Simulation summary

trigonal Zr<sub>4</sub>Ge<sub>2</sub>CN (space group P-3m1, trigonal)
functional: GGA-PBEsol
bulk modulus: 163 GPa

monoclinic AgAlSTe (space group Cc, monoclinic)
functional: r2SCAN+D3(BJ)+SOC
hole eff. mass (directional harmonic avg.): 0.401 m₀

orthorhombic ordered Zr<sub>0.5</sub>Ti<sub>0.5</sub>GeO<sub>4</sub> (space group Immm, orthorhombic)
functional: HSE
calculated smallest direct gap: 3.092 eV

rhombohedral Ga<sub>4</sub>BAs<sub>4</sub>Sb (space group R3m, rhombohedral)
functional: r²SCAN
enthalpy of formation: -0.17 eV per atom

monoclinic BiSbGeO<sub>5</sub> (space group Cm, monoclinic), +2.4% uniaxial deformation along [001]
functional: HSE
calculated E<sub>g</sub>: 3.42 eV

tetragonal ordered Ba<sub>2</sub>Sb<sub>0.5</sub>P<sub>0.5</sub> (space group P4/mmm, tetragonal)
functional: GGA-PBEsol
bulk resistivity at room temperature: 70.7 μΩ-cm

MgZn5S5Se (space group P3m1)
functional: PET-MAD-S 1.6 (machine-learned potential)
bulk modulus: 69 GPa

triclinic ordered Ta<sub>0.5</sub>Nb<sub>0.5</sub>AsP (space group P-1, triclinic)
functional: GGA-PBEsol
atomic volume: 16.7 Å³ per atom

monoclinic Cd<sub>4</sub>Hg<sub>2</sub>S<sub>3</sub>TeSe<sub>2</sub> (space group Cm, monoclinic)
functional: GGA-PBEsol
enthalpy of formation: -0.41 eV per atom

orthorhombic PbMg<sub>2</sub>ZnSeTe<sub>3</sub> (space group Amm2, orthorhombic), cell parameters taken from HgMg<sub>2</sub>ZnSeTe<sub>3</sub>
functional: HSE
N(E) within ~0.2 eV of E<sub>F</sub>: 0.072 states/eV per atom

tetragonal GaAl<sub>2</sub>N<sub>3</sub> (space group I4/mmm, tetragonal), -1.6% (001) biaxial strain
functional: r²SCAN
E<sub>strained</sub> − E<sub>unstrained</sub>: 6.925 meV atom⁻¹
mean in-plane normal stress in the tension-positive convention: -8.169 GPa

orthorhombic ordered Mg<sub>0.25</sub>Cd<sub>0.75</sub>Se<sub>0.5</sub>S<sub>0.5</sub> (space group Cmm2, orthorhombic)
functional: DFT-LDA
enthalpy of formation: -0.80 eV per atom

WC-type MoN
functional: revTPSS
N(E) within ~0.2 eV of E<sub>F</sub>: 0.548 states/eV per atom
avg. Fermi velocity v<sub>F</sub>: 6.346 10⁵ m/s

tetragonal ZrRuIr<sub>6</sub> (space group P4/mmm, tetragonal)
functional: r²SCAN
density ρ: 18.84 g/cm3
nearest-neighbor distance averaged over all atoms: 2.692 Å
lattice parameter along the a axis: 5.527 Å
lattice parameter c: 3.882 Å
average nearest-neighbor distance at the 12-coordinate Zr site: 2.798 Å

cubic TiRh<sub>3</sub> (space group Pm-3m, cubic)
functional: GAM
atomic volume: 14.4 Å³ per atom
experiment: volume 13.96 Å³/atom (diffraction)

monoclinic In<sub>2</sub>Ga<sub>5</sub>P<sub>4</sub>As<sub>3</sub> (space group Cm, monoclinic)
functional: r²SCAN
remark: without LO-TO splitting
highest optical phonon frequency at Γ: 365 cm-1

tetragonal Ti<sub>2</sub>RuSi<sub>2</sub> (space group P4/mbm, tetragonal)
functional: r²SCAN
N(E) within ~0.2 eV of E<sub>F</sub>: 0.552 states/eV per atom

orthorhombic CdMnSe<sub>2</sub> (space group Pmm2, orthorhombic)
functional: r2SCAN+rVV10
remark: not the ground state
net magnetization: 1.25 μB/atom

monoclinic Ca<sub>2</sub>Ga<sub>3</sub>Ge (space group Cm, monoclinic)
functional: r²SCAN
atomic volume: 21.2 Å³ per atom

Ga2TeSe (space group P-6m2), -1.2% uniaxial strain along [11-20]
functional: rVV10
atomic volume: 28.3 Å³ per atom

monoclinic ordered Sc<sub>0.4</sub>In<sub>0.2</sub>Al<sub>0.4</sub>N (space group C2/m, monoclinic)
functional: optB88-vdW
hole eff. mass (directional harmonic avg.): 0.603 m₀

rhombohedral NaLi<sub>4</sub>NBr<sub>2</sub> (space group R-3m, rhombohedral)
functional: HSE
calculated smallest direct gap: 2.535 eV
hole eff. mass (directional harmonic avg.): 1.064 m₀
G<sub>VRH</sub>: 20.90 GPa
E<sub>Hill</sub>: 52.00 GPa
second-order elastic constant C<sub>11</sub>: 62.45 GPa
second-order elastic constant C<sub>12</sub>: 24.82 GPa

CaCdAsH (space group P63mc)
functional: r²SCAN
calculated smallest direct gap: 1.640 eV

monoclinic Na<sub>2</sub>AcLaSe<sub>4</sub> (space group P2/m, monoclinic)
functional: GGA-PBEsol
minimum optical phonon frequency ω<sub>min</sub> at the Γ point (imaginary modes negative): 45.35 cm-1
orientationally averaged electronic relative permittivity ε<sub>r</sub>,∞: 5.896
static refractive index n(0) averaged over directions: 2.428

Mo3In (space group Pm-3n)
functional: HSE
atomic volume: 16.2 Å³ per atom

Pb2Mg2S3Se (space group Pmm2)
functional: HSE
enthalpy of formation: -0.88 eV per atom

orthorhombic PbSn (space group Pmma, orthorhombic)
functional: TPSS
N(E) within ~0.2 eV of E<sub>F</sub>: 0.202 states/eV per atom
avg. Fermi velocity v<sub>F</sub>: 6.782 10⁵ m/s

trigonal Ca<sub>3</sub>FeNb<sub>2</sub>O<sub>9</sub> (space group P-3m1, trigonal)
functional: MS0
N(E) within ~0.4 eV of E<sub>F</sub>: 0.306 states/eV per atom
spin polarisation of the electronic states near the Fermi level: 12.04 %
maximum local spin moment: 2.332 μB

tetragonal NbVF<sub>6</sub> (space group I4/mmm, tetragonal), +4.5% biaxial strain parallel to (001), zero out-of-plane strain
functional: HSE
remark: doubtful
calculated E<sub>g</sub>: 2.28 eV

RbKCdO2 (space group I4mm)
functional: GGA-PBEsol
calculated smallest direct gap: 1.733 eV

tetragonal KInSe<sub>2</sub> (space group I-4m2, tetragonal)
functional: GGA-PBEsol
atomic volume: 28.7 Å³ per atom
experiment: KInSe2 (C2/c): volume 31.17 Å³/atom (diffraction)

tetragonal ordered Zr<sub>2</sub>Ge<sub>0.5</sub>Si<sub>0.5</sub> (space group I422, tetragonal)
functional: r²SCAN
density ρ: 6.535 g/cm3
nearest-neighbor distance averaged over all atoms: 2.788 Å
lattice parameter along the a axis: 6.648 Å
lattice parameter c: 5.353 Å
average nearest-neighbor distance at the 15-coordinate Zr site: 3.232 Å